DFT results

CaNbN2 in R-3m was studied in r²SCAN, where its energy of formation equals -1.38 eV per atom.
Within HSE, KYGe2O6 in C2/c is found to have an energy of formation of -2.33 eV per atom.
Within r²SCAN, tetragonal GaMg₂CuSe₄ in I4̄ is found to have an energy of formation of -1.00 eV per atom.
cubic AlCo₄Zr in F4̄3m was studied in r²SCAN, where its energy of formation equals -0.26 eV per atom.
2H delafossite AlAgO₂ was studied in r2SCAN0, where its energy of formation equals -2.21 eV per atom.
MnTiO3 in R3c was studied in r2SCAN+U, where its energy of formation equals -2.80 eV per atom. When MnTiO3 (pyrophanite, R-3) is measured, the formation enthalpy is -1358.6 kJ/mol (298.15 K).
Within r²SCAN, C15 Pt₂Na is found to have an energy of formation of -0.44 eV per atom.
Within r2SCAN+rVV10, hexagonal Al₄Zr₅ in P6₃/mcm is found to have an energy of formation of -0.45 eV per atom. Experiment gives Al4Zr5 (P63/mcm) a formation enthalpy of -468 kJ/mol (Knudsen effusion).
Within r²SCAN, rhombohedral Zn₁₇La₂ in R3̄m is found to have an energy of formation of -0.30 eV per atom. In experiments on it, the formation enthalpy is -473.2 kJ/mol (powder, 298 K, solution calorimetry in liquid tin).
orthorhombic HgAg₂GeO₄ in Fmm2 was studied in r²SCAN, where its energy of formation equals -0.78 eV per atom.
monoclinic CdTeI in C2/m was studied in r²SCAN, where its energy of formation equals -0.53 eV per atom.
Within r²SCAN, monoclinic In₂MgCu₂S₅ in Cm is found to have an energy of formation of -0.82 eV per atom.
orthorhombic Au₂Pd₃Mn₃ in Cmmm was studied in r²SCAN, where its energy of formation equals -0.44 eV per atom.
Within r²SCAN, monoclinic Al₄InAgTe₈ in C2 is found to have an energy of formation of -0.51 eV per atom.
Within r²SCAN, Ruddlesden-Popper ZrBa₂O₄ is found to have an energy of formation of -3.39 eV per atom.
monoclinic AlRa₂ in C2/m was studied in optB86b-vdW, where its energy of formation equals -0.03 eV per atom.